orthorhombic KCu2NbSe4 in No. 40 by r²SCAN+rVV10 → crystal density 4.72 g/cc, formation energy with respect to competing phases -3 meV/atom, E_coh 4.18 eV per atom
orthorhombic La4IrSe3 in No. 65 by r²SCAN+rVV10 → volume per atom 28.3 Å³/atom
orthorhombic LaGaOS2 in No. 57 by r²SCAN → crystal density 5.16 g/cc, formation energy with respect to competing phases 13 meV/atom, E_coh 5.26 eV per atom
rhombohedral Sb4SeS2 in No. 166 by r²SCAN+rVV10 → magnetic moment per atom 0.00 Bohr magnetons per atom
orthorhombic Sc3SiC3 in No. 63 by G0W0@r²SCAN → inelastic lifetime τ of 2 eV electrons in the G0W0 approximation 5.8 fs, G0W0 electron inelastic scattering length at 2 eV 2.7 nm, G0W0 electron inelastic scattering length at 5 eV 0.5 nm, τh at 2 eV (G₀W₀) 3.9 fs, hot-hole inelastic mean free path λh at 2 eV from one-shot GW 0.9 nm
Sr2GdRuO6 in P21/c by r²SCAN (remark: without LO-TO splitting) → highest optical phonon frequency at Γ 745 cm^-1
K2AsS3 in C2/m by a model fitted to full electron-phonon transport (PBEsol, on bands fitted to HSE06's) → optimized power factor S²σ for electron doping (directional mean, model calibrated on full matrix elements) 1.2 μW/(cm K²)
orthorhombic CaVO3 in No. 62 by r²SCAN+U → magnetic moment per atom 0.00 Bohr magnetons per atom
cubic Cu3AsS4 in No. 215 by r²SCAN → volume per atom 18.2 Å³/atom [experiment: Cu3AsS4 (Pmn21): volume = 18.46 Å³/atom (diffraction)]
La2Pd2In in P4/mbm by r²SCAN → r2SCAN square-wire resistivity ρ (w = 8 nm, T = 300 K, any SOC correction included) 67.9 μΩ·cm, Drude relaxation time at 300 K (r2SCAN, with any spin-orbit correction) 7.1 fs, r2SCAN Ziman electron-phonon resistivity at 77 K, SOC-corrected where applicable 12.33 μΩ·cm, Drude plasma frequency from r2SCAN, SOC-corrected where applicable 3.48 eV, d ln ρe-ph/dT at T = 300 K (r2SCAN, SOC-corrected where applicable) 0.342 % per K, r2SCAN electrical resistivity anisotropy ratio (max/min, including any SOC correction) 1.11
trigonal Bi2Ga2Se5 in No. 164 by r²SCAN+rVV10 → hyperbolic bandwidth 0.00 eV, chroma √(a*² + b*²) 5, L* value 78, CIELAB a* -4, CIELAB yellow-blue coordinate b* 3, solar-weighted absorptance of a planar surface 52 %
LiTa3O8 in C2/c by HSE → calculated smallest valence-to-conduction band separation at the same k-point 5.09 eV
rock-salt NiO by r²SCAN → volume per atom 9.0 Å³/atom [experiment: volume = 9.12 Å³/atom (diffraction)]
monoclinic La3Cu2In3 in No. 12 by r²SCAN → formation energy per atom -0.47 eV per atom
triclinic Sr2La2MgTi3O12 in No. 1 by r²SCAN+rVV10 → B0 168 GPa
orthorhombic NbSe5 in No. 63 by vdW-DF3-opt2 → volume per atom 24.5 Å³/atom
hcp Hf in P63/mmc, (11-22) surface by r²SCAN → surface energy 2.17 J/m^2
KGdCuO3 in C2/m by r²SCAN+U → crystal density 5.92 g/cc, formation energy with respect to competing phases -16 meV/atom
monoclinic SrCuSbOSe2 in No. 11, (10-1) surface plane by r²SCAN+rVV10 → surface energy 0.45 J/m^2
trigonal TlScMo2O8 in No. 164, (10-12) surface plane by r²SCAN+rVV10 → surface energy 0.42 J/m^2
CsCl-type RhBe by GGA-PBEsol → magnetic moment per atom 0.00 Bohr magnetons per atom
tetragonal Na4Au3Ga in No. 140 by r²SCAN, from the Fermi surface → mean plasma frequency 3.32 eV
Bi2SeS2 in Pnma by HSE06+D3 → volume per atom 24.9 Å³/atom
triclinic Cr8O21 in No. 1 by r²SCAN → formation energy per atom -1.82 eV per atom [experiment: Cr8O21 (P-1): formation enthalpy = -4677.7 kJ/mol (298 K)]
orthorhombic Ag2SiO3 in No. 19 by G0W0@r²SCAN → calculated Eg,dir − Eg (G0W0, no excitonic effects) 0.00 eV
rhombohedral CdZnSeS in No. 160 by r²SCAN+rVV10 → volume per atom 23.6 Å³/atom
rhombohedral Th3N4 in No. 166 by r²SCAN+rVV10 → κ_lat along the a axis at 300 K from the phonon Boltzmann equation in r2SCAN 6.92 W/m·K, κL along b at 300 K (r2SCAN, phonon BTE) 6.92 W/m·K, c-axis lattice thermal conductivity at 300 K from the Boltzmann transport equation with r2SCAN 5.27 W/m·K, r2SCAN BTE mean free path Λ50 at 50% thermal conductivity accumulation at 300 K 30.9 nm, mean κ_lat at 300 K with no phonon–isotope scattering (r2SCAN phonon BTE) 6.37 W/m·K, 4ph scattering rate Γ_4ph normalised by the total rate for heat-carrying modes at 300 K (BTE with r2SCAN force constants) 8.3 %
orthorhombic Fe3Zn in No. 65 by r²SCAN+DMFT at 600 K with a fixed double counting, paramagnetic, with an assumed rate for phonons → ρ_DMFT(600 K) 103 μΩ·cm, thermoelectric power calculated within DMFT at 600 K 0.4 μV/K
rhombohedral ZnAlPSe in No. 160 by r²SCAN → κ_lat along the a axis at 300 K from the phonon Boltzmann equation in r2SCAN 26.84 W/m·K, κL along b at 300 K (r2SCAN, phonon BTE) 26.84 W/m·K, c-axis lattice thermal conductivity at 300 K from the Boltzmann transport equation with r2SCAN 20.09 W/m·K, r2SCAN BTE mean free path Λ50 at 50% thermal conductivity accumulation at 300 K 133.6 nm, mean κ_lat at 300 K with no phonon–isotope scattering (r2SCAN phonon BTE) 25.96 W/m·K, 4ph scattering rate Γ_4ph normalised by the total rate for heat-carrying modes at 300 K (BTE with r2SCAN force constants) 11.9 %
ScMo2O6 in P21/c by HSE → formation energy per atom -2.39 eV per atom
rhombohedral Sc3MgRh4 in No. 166, (01-18) surface plane by r²SCAN → surface energy 1.85 J/m^2
orthorhombic Sc7Si2Te2 in No. 44 by r²SCAN → B0 77 GPa